First-principles data

With revTPSS, we obtain for CrB (Cmcm) a volume of 8.2 Å³/atom. When it is measured, the volume is 8.50 Å³/atom (diffraction).